DFT results

r²SCAN+rVV10 run on ZrSn2Se4 (space group Pbam) finished: E_form = -0.91 eV atom⁻¹
AFQMC on the volume (with the RPA's size correction) run on cubic GaAs finished: bulk modulus K calculated with AFQMC = 82.9 GPa, V_AFQMC = 22.53 Å^3/atom, volume correction ΔV/V from AFQMC = -0.9 %; vs measured: bulk modulus = 75.5 GPa (300 K, adiabatic), volume = 22.59 Å³/atom (diffraction)
r2SCAN run on Mn3GeO6 (space group R3) finished: incompressibility = 183 GPa
r2SCAN run on Zr5Co (space group Cmcm) finished: density = 6.79 g/cm^3, E_compound − E_competing phases = 82 meV/atom, cohesive energy (E_coh) = 5.55 eV atom⁻¹, electronic density of states at the Fermi level N(E_F) = 0.90 per eV per atom